PBE0 predicts that In3AlN4 (P-43m) (+2% biaxial strain in the (001) plane) has a computed smallest direct gap of 2.057 eV.
HSE06+D3 gives nitrogen (#20) (under 1 GPa pressure) a computed smallest direct gap of 9.535 eV. Measurements on N2 (Pa-3) find an optical gap of 8.5 eV (film, 6 K, VUV absorption).
r²SCANh gives Mg2Hg2Se3Te (#160) (-2% (11-20) biaxial strain) a computed smallest direct gap of 0.808 eV, an energy relative to the unstrained cell of 5.359 meV/atom and a mean in-plane stress, positive in tension of -1.453 GPa.
GW (G0W0 from PBE) gives CClN (Pmmn) (at 6 GPa) a computed smallest direct gap of 8.478 eV.
HSE06 gives BeHgZn2S4 (#121) a computed smallest direct gap of 2.800 eV.
HISS gives K2TaNbO6 (Imm2) a computed smallest direct gap of 4.283 eV.
PBEsol gives Ca3PI3 (#6) (in the Cd3PI3 lattice) a computed smallest direct gap of 0.911 eV.
r2SCAN gives Ba2HfZrO6 (#225) (-2% (001) biaxial strain) a computed smallest direct gap of 3.894 eV.
PBEsol predicts that Al3P2As (#119) has a computed smallest direct gap of 1.742 eV.
MS-PBEl predicts that TaNiGa (#216) (+1% (001) biaxial strain) has a computed smallest direct gap of 0.229 eV.
HISS gives lithium orthovanadate (#12) (in the Li3TaO4 lattice) a computed smallest direct gap of 3.526 eV. In the lab, unstrained Li3VO4 (Pmn21) shows an optical gap of 3.87 eV (single crystal, UV-visible transmission edge).
B1WC predicts that In2Al2AsBi3 (P3m1) (remark: doubtful: the run may have ended in a false, metastable or unconverged electronic or spin state) has a computed smallest direct gap of 0.348 eV.
GLLB-SC predicts that cubic thallium(I) hexafluorosilicate has a computed smallest direct gap of 8.420 eV.
HSE06 predicts that MgCd2PbSSe3 (#6) has a computed smallest direct gap of 2.242 eV.
r²SCANh predicts that RbLaO2 (#194) (in the KLaO2 lattice) has a computed smallest direct gap of 4.840 eV.
DD-RSH-CAM gives NaHgPS4 (#82) a computed smallest direct gap of 4.521 eV.
DD-r²SCANH predicts that Ca3AlO4F (#140) (in the Sr3AlO4F lattice) has a computed smallest direct gap of 7.115 eV.
LDA gives loellingite iron diarsenide (under 8 GPa pressure) a computed smallest direct gap of 0.515 eV.
r2SCAN gives antimony triselenide (#43) a computed smallest direct gap of 0.555 eV. Experimentally, Sb2Se3 (orthorhombic, Pnma) has a smallest direct gap of 1.17 eV (298 K).
HSE06 predicts that wurtzite zinc(II) selenide (#186) ([1-100] axis strained uniaxially by +1%) has a computed smallest direct gap of 2.432 eV. Measurements on unstrained ZnSe (wurtzite, P63mc) find a band gap of 2.8 eV.
HSE06 gives Cs3AsS3 (#160) a computed smallest direct gap of 3.445 eV.
BLYP gives calcium peroxide (#33) (-2% (001) biaxial strain) a computed smallest direct gap of 3.150 eV.
rSCAN predicts that zinc telluride (#181) (+2.25% [0001]/[1-100] shear strain) has a computed smallest direct gap of 0.934 eV. As measured, unstrained ZnTe (F-43m) has a band gap of 2.3 eV (bulk).
DSH predicts that CdZn3Se2Te2 (#160) has a computed smallest direct gap of 1.201 eV.
PBEsol predicts that barium metasilicate (#166) ([1-100] axis strained uniaxially by -4.5%) has a computed smallest direct gap of 4.081 eV.
evGW0@r²SCAN predicts that Cs2RbScF6 (#225) (in the Cs2RbAlF6 lattice) has a computed smallest direct gap of 11.21 eV.
HSE06 predicts that MgCdSTe (#25) (-1.5% (001) biaxial strain) has a computed smallest direct gap of 1.881 eV.
HSE06 gives hexagonal tungsten disilicide (uniaxial strain ∥ [11-20]: +1.6%, transverse dimensions constant) a computed smallest direct gap of 1.047 eV.
HSE06 predicts that CaB2HfO6 (#167) (-3.6% equibiaxial strain in (0001), other strain components zero) has a computed smallest direct gap of 7.027 eV.
AM05 predicts that Li2CdSnS4 (#121) has a computed smallest direct gap of 1.915 eV. Measurements on Li2CdSnS4 (Pmn21) find an optical gap of 3.26 eV (diffuse-reflectance spectroscopy).
evGW@r²SCAN predicts that GaAl2As2Sb (#119) (uniaxial strain ∥ [100]: +2.25%, transverse dimensions constant) has a computed smallest direct gap of 1.901 eV.
OFR2 gives baddeleyite-type NbNO (#14) (+1.5% (010) biaxial strain) a computed smallest direct gap of 2.003 eV. In experiments on NbNO (P21/c), the optical gap is 2.1 eV (at an unstated temperature, on a film).